DFT results

We ran PET-OMAD-S (machine-learned potential) on O<sub>6</sub>Sr<sub>2</sub>TiZr (space group P4/mmm, #123) and found that its volume is 13 Å³ per atom. When InGaZnO4 (space group R3m) (+1% uniaxial strain along [11-20]) is calculated with SevenNet-l3i5 (machine-learned potential), the volume is 12 Å³ per atom. When AlAs<sub>2</sub>Ga<sub>6</sub>InSb<sub>6</sub> (space group Imm2, #44) (-1.6% uniaxial strain along [010]) is calculated with PET-OMat-S+D3(BJ) (machine-learned potential), the volume is 28 Å³ per atom. When Al<sub>2</sub>InN<sub>4</sub>Sc (space group R3m, #160) is calculated with PBEsol, the volume is 10 Å³ per atom. We ran Tersoff (force field) on 2H-CSi (space group P6<sub>3</sub>mc, #186) and found that its volume is 10 Å³ per atom. Experiment gives CSi (P63mc) a volume of 10.34 Å³/atom (diffraction). We ran PBE on O<sub>6</sub>Pb<sub>2</sub>SbTa (space group P4/mmm, #123) and found that its volume is 15 Å³ per atom. We ran PET-OMAD-S (machine-learned potential) on CdMgSSe (space group P3m1, #156) (at 4 GPa) and found that its volume is 24 Å³ per atom. When NbP (space group P-6m2, #187) is calculated with PBEsol, the volume is 16 Å³ per atom. We ran rev-vdW-DF2 on MoSTe (space group R3m, #160) (+3.6% biaxial strain in the (0001) plane) and found that its volume is 23 Å³ per atom. When In8P3As5 (space group Pm) (+2% biaxial strain in the (001) plane) is calculated with PBEsol, the volume is 28 Å³ per atom. We ran SevenNet-l3i5 (machine-learned potential) on TiSi3O8 (space group C2/m) and found that its volume is 9 Å³ per atom. When Cr<sub>6</sub>N<sub>2</sub>PdRu (space group P4/mmm, #123) is calculated with SevenNet-l3i5 (machine-learned potential), the volume is 11 Å³ per atom.